Pb2Rb2Te3 in I213, cubic by r²SCAN -> calculated lowest direct bandgap 1.61 eV
SnSrLi2 in Fm-3m, cubic by r²SCAN -> crystal density 3.97 g/cm3, energy above the convex hull of competing phases -22 meV per atom, E_coh 2.60 eV/atom, DOS(E_F) 0.04 per eV per atom
CaSiF6 in R-3 by r²SCAN -> crystal density 2.80 g/cm3, energy above the convex hull of competing phases -65 meV per atom, E_coh 5.27 eV/atom; vs experiment: CaSiF6 (phase not stated): density = 2.66 g/cm³ (291 K)
(ClO2F)2(Cl2)(ClF3)2 in P-1 by r2SCAN+rVV10 -> atomic volume 17.5 Å^3/atom
Ta2La3N6 in I4/mmm, tetragonal by PBE -> atomic volume 15.3 Å^3/atom; vs experiment: volume = 15.38 Å³/atom (293 K, diffraction)
LiBe2BO3F2 in P1, triclinic by r2SCAN+rVV10 -> total magnetic moment per atom 0.00 μB/atom
SnAu2RaTe4 in I222, orthorhombic by r2SCAN+rVV10 -> atomic volume 35.4 Å^3/atom
HgK2GeSe4 in I-42m, tetragonal by HSE06 -> calculated bandgap energy 2.37 eV
TlNbF6 in R-3 by r²SCAN -> crystal density 5.27 g/cm3, energy above the convex hull of competing phases -46 meV per atom, E_coh 4.82 eV/atom
PbCe2CaN in P4/mmm, tetragonal by r²SCAN -> formation enthalpy -1.07 eV/atom
FeKF5 in P4/mmm, tetragonal by r2SCAN+U -> calculated bandgap energy 1.67 eV
Ca3HfTe2Br6 in R-3m by r2SCAN+rVV10 -> crystal density 4.47 g/cm3, energy above the convex hull of competing phases 15 meV per atom, E_coh 4.22 eV/atom